Cu, -2.25% isotropic strain within the (001) plane by PBE → mean atomic volume 11.8 A^3/atom [experiment: unstrained Cu (Fm-3m): volume 11.81 Å³/atom (diffraction)]